monoclinic VWSi<sub>4</sub> (C2/m) by LAK → atomic volume 13.1 Å³ per atom
orthorhombic CuGaSn<sub>2</sub>O<sub>6</sub> (Pmm2), in the CuInSn<sub>2</sub>O<sub>6</sub> lattice by r²SCAN → DOS within ~0.2 eV of E<sub>F</sub> 0.231 states/eV per atom, spin polarisation in the vicinity of the Fermi level -81.08 %, largest on-site spin moment 0.266 Bohr magnetons
delafossite CuCrO<sub>2</sub> by PBE0 (remark: not the ground state) → largest on-site spin moment 2.898 Bohr magnetons [expt.: ordered moment 2.8 μB (for Cr, give or take 0.2, the largest moment of an elliptical helix, at 5 K, by neutron diffraction, on a single crystal)]
tetragonal Cd<sub>2</sub>SiO<sub>4</sub> (I4/mmm) by GGA-PBE → wavenumber of the lowest-lying optical phonon at the Brillouin zone centre (negative if imaginary) 93.52 1/cm, mean electronic dielectric constant ε<sub>∞</sub> 5.084